Within PET-MAD-S 1.6 (machine-learned potential), Cl<sub>3</sub>P<sub>3</sub>Pb<sub>2</sub>Zr<sub>2</sub> in P-6m2, no. 187 is found to have a volume of 23.2 Å^3/atom.
Within PBEsol, CoMo<sub>2</sub>NiSi<sub>2</sub> in R-3m, no. 166 is found to have a volume of 14.2 Å^3/atom.
Cr2O3 in R-3c (at 10 GPa) was studied in PBE, where its volume equals 9.3 Å^3/atom. Measurements on Cr2O3 (R-3c) at ambient pressure find a volume of 9.65 Å³/atom (diffraction).
AlGaN<sub>4</sub>Sc<sub>2</sub> in R3m, no. 160 (pressure: 9 GPa) was studied in LDA, where its volume equals 9.5 Å^3/atom.
Within PBE, AsCdClHg in P3m1, no. 156 (pressure: 1.5 GPa) is found to have a volume of 30.2 Å^3/atom.
marshite (CuI) ((111) biaxial strain, ε = -0.75%) was studied in GFN1-xTB (tight binding), where its volume equals 29.4 Å^3/atom. Experiment gives unstrained CuI (F-43m) a volume of 27.74 Å³/atom (diffraction).
O<sub>2</sub>PbZn in P4mm, no. 99 (uniaxial strain ∥ [100]: +2%) was studied in rVV10, where its volume equals 16.4 Å^3/atom.
SrCoNO2 in P4/mmm was studied in PBEsol, where its volume equals 11.0 Å^3/atom.
Within MACE-MPA-0 (machine-learned potential), Ge<sub>2</sub>O<sub>6</sub>SnZr in Fm-3m, no. 225 is found to have a volume of 13.8 Å^3/atom.
NiO<sub>3</sub>Sn in R-3, no. 148 was studied in SevenNet-l3i5 (machine-learned potential), where its volume equals 11.6 Å^3/atom.
Within SevenNet-l3i5+D3(BJ) (machine-learned potential), MgS<sub>3</sub>Ti in P4mm, no. 99 is found to have a volume of 23.9 Å^3/atom.
Within SevenNet-l3i5 (machine-learned potential), HfO<sub>8</sub>SiTi<sub>2</sub> in Pmmm, no. 47 is found to have a volume of 10.7 Å^3/atom.
MoSSe in P-6m2, no. 187 was studied in LDA, where its volume equals 18.2 Å^3/atom.
SSeTe₂W₂ in P3m1 (-3% isotropic strain within the (0001) plane) was studied in LDA, where its volume equals 20.0 Å^3/atom.
rutile GeO<sub>2</sub> (pressure: 4.5 GPa) was studied in rigid-ion Morse (force field), where its volume equals 9.3 Å^3/atom. Experiment gives GeO2 (P42/mnm) at ambient pressure a volume of 9.22 Å³/atom (diffraction).
2H-AsGa was studied in AM05, where its volume equals 23.2 Å^3/atom. In experiments on AsGa (F-43m), the volume is 22.59 Å³/atom (diffraction).
Within MACE-MPA-0 (machine-learned potential), FeRuSi<sub>2</sub> in P4/mmm, no. 123 (pressure: 6 GPa) is found to have a volume of 11.3 Å^3/atom.
Within r2SCAN, F<sub>6</sub>LiMnV in P4<sub>2</sub>nm, no. 102 is found to have a volume of 11.5 Å^3/atom. When F6LiMnV (P42nm) is measured, the volume is 11.72 Å³/atom (293 K, diffraction).
ordered PtSi<sub>0.25</sub>Ge<sub>0.75</sub> in Pm, no. 6 ((100) biaxial strain, ε = +3%) was studied in r2SCAN, where its volume equals 16.6 Å^3/atom.
Mo<sub>2</sub>S<sub>5</sub>Se<sub>3</sub>W<sub>2</sub> in P3m1, no. 156 was studied in GFN1-xTB (tight binding), where its volume equals 18.1 Å^3/atom.
Within PET-OMAD-S (machine-learned potential), Ag<sub>6</sub>AlSb in Pmm2, no. 25 (uniaxial strain ∥ [010]: -1%) is found to have a volume of 17.4 Å^3/atom.
SnGeTe4 in Cmc21 was studied in rev-vdW-DF2, where its volume equals 31.0 Å^3/atom.
MgO<sub>8</sub>W<sub>2</sub>Zn in P2, no. 3 was studied in PBE, where its volume equals 11.4 Å^3/atom.
AsB<sub>2</sub>N in P-4m2, no. 115 was studied in LDA, where its volume equals 9.3 Å^3/atom.